Computed values

BaCd₂P₂ [No. 164] by PBEsol → volume 24.8 Å³/atom
SrFeNO₂ [No. 123], -1% (001) biaxial strain by SevenNet-0 (machine-learned potential) → volume 11.7 Å³/atom
In₂GaAlS₆ [No. 187] by SevenNet-0 (machine-learned potential) → volume 21.6 Å³/atom
AgBiSe₂ [No. 123] by PET-OMat-S (machine-learned potential) → volume 25.5 Å³/atom; vs measured: AgBiSe2 (R-3m): volume = 24.77 Å³/atom (diffraction)
PdReTe₄ [No. 164] by LDA → volume 24.3 Å³/atom
CuPt-ordered Ga₀.₅Al₀.₅As, uniaxially strained by +3% along [11̄00] by PET-OMat-S (machine-learned potential) → volume 24.1 Å³/atom
YInAlN3 [C2/m] by PBEsol → volume 12.0 Å³/atom
Tl [P63/mmc], -0.5% biaxial strain in the (0001) plane by PW91 (remark: doubtful: the k-mesh, or the interpolation on it, may be too coarse) → volume 30.7 Å³/atom; vs measured: unstrained Tl (P63/mmc): volume = 28.04 Å³/atom (5 K, diffraction)
Mn₃Co₆Ga₂Si [No. 139], +1% (001) biaxial strain by MACE-MPA-0 (machine-learned potential) → volume 11.7 Å³/atom
Al₂InGa₃N₃As₃ [No. 157] by MACE-MPA-0 (machine-learned potential) → volume 17.1 Å³/atom
Mg₂SnSiN₄ [No. 5], P = 16 GPa by PBE → volume 11.4 Å³/atom
TiGe₃O₈ [No. 12] by rigid-ion Morse (force field) → volume 9.7 Å³/atom
ordered ZrGa₁.₅Al₁.₅ [No. 119], +1.6% (001) biaxial strain by PBEsol → volume 17.2 Å³/atom
TaRu [No. 123] by revTPSS → volume 15.6 Å³/atom; vs measured: volume = 15.37 Å³/atom (diffraction)
wurtzite AlN [P63mc] by RPBE → volume 10.7 Å³/atom; vs measured: volume = 10.43 Å³/atom (diffraction)
ZnHfO₃ [No. 161] by MACE-MPA-0 (machine-learned potential) (remark: doubtful) → volume 12.1 Å³/atom
NiAs2Se6 [P-31m] by RPBE → volume 23.2 Å³/atom
zinc blende Si₀.₅Ge₀.₅ by PBEsol → volume 21.2 Å³/atom
ZrTa3Nb4N8 [P3m1] by PBE → volume 10.9 Å³/atom
NbNO [No. 109] by PBE → volume 13.4 Å³/atom; vs measured: NbNO (P21/c): volume = 10.65 Å³/atom (diffraction)
cubic SrTiO₃, uniaxially strained by +1% along [001] by r2SCAN → volume 12.0 Å³/atom; vs measured: unstrained SrTiO3 (Pm-3m): volume = 11.91 Å³/atom (diffraction)
WMo₃S₆Se₂ [No. 156], +3% (0001) biaxial strain by PBE+D3(BJ) → volume 18.7 Å³/atom
gamma-Co₂SiO₄, spin polarisation off by PBEsol → volume 8.8 Å³/atom; vs measured: Co2SiO4 (Pnma): volume = 10.56 Å³/atom (300 K, diffraction)
FeCo₃Ni [No. 8], -1.5% (001) biaxial strain by PET-OMat-S (machine-learned potential) → volume 10.8 Å³/atom